Simulation summary

TiZrCa<sub>2</sub>O<sub>6</sub> (#123) | DFT (PBEsol) | ρ: 4.184 g/cm3 | nearest-neighbor distance averaged over all atoms: 2.116 Å | lattice parameter a: 5.597 Å | unit-cell edge length c: 3.994 Å | average distance from the Ca site to its 12 nearest neighbors: 2.808 Å
FeMnAs (#129) | PET-OMat-S (machine-learned potential) | atomic volume: 13.6 Å³/atom; vs expt.: volume = 14.00 Å³/atom (diffraction)
SiGe<sub>5</sub>N<sub>8</sub> (#82), (001) plane strained biaxially by +0.75% | DFT (PBEsol) | out-of-plane strain normal to (001): -0.852 %
HfZrC2 (R-3m), +3% biaxial strain in the (0001) plane, other dimensions held | DFT (PBEsol) | density of states N(E) averaged over approximately E<sub>F</sub> ± 0.2 eV: 0.151 states/eV per atom